Ag2Te (P21/c): theory against experiment

Band gap
- calculated, hybrid DFT (HSE06): 0.74 eV
- experiment: 0.06 eV
- experiment: 0.1 eV (α, monoclinic)

Density
- calculated, hybrid DFT (HSE06): 7.23 g/cm³
- calculated, DFT (PBE): 7.29 g/cm³
- experiment: 8.4 g/cm³ (hessite)

Volume
- calculated, hybrid DFT (HSE06): 25.56 Å³/atom
- calculated, DFT (PBE): 26.06 Å³/atom
- experiment: 22.56 Å³/atom (297 K, diffraction)
- experiment: 22.61 Å³/atom (diffraction)

Formation energy
- calculated, DFT (PBE): -0.043 eV/atom
- calculated, hybrid DFT (HSE06): -0.168 eV/atom
- experiment: -37.3 kJ/mol, or -0.129 eV per atom (formation enthalpy)
- experiment: -36 kJ/mol, or -0.124 eV/atom (formation enthalpy, 298.15 K)
- experiment: -37.22 kJ/mol, or -0.1286 eV/atom (formation enthalpy, tabulated standard enthalpy of formation)
- experiment: -37.24 kJ/mol, or -0.1287 eV/atom (formation enthalpy)

Cohesive energy
- calculated, DFT (PBE): 2.53 eV/atom
- experiment: 2.82 eV per atom (heats of formation)